C4H16Cl2CuN4O8 (P-1): theory against experiment

Volume
- calculated, r2SCAN+rVV10: 8.76 Å³/atom
- calculated, r2SCAN+U+rVV10: 8.75 Å³/atom
- lab: 9.48 Å³/atom (293 K, diffraction)